formula & space group & case & theory & bulk modulus [GPa] & experimental value \\
\hline
wurtzite BP & - & at 4 GPa & DFT (PBEsol) & 185 & BP (zinc blende, F-43m) at ambient pressure: bulk modulus = 173 GPa (elastic measurements) \\
Pd & Fm$\bar{3}$m & - & PET-OMAD-S (machine-learned potential) & 206 & bulk modulus = 195 GPa (fcc, 0 K) \\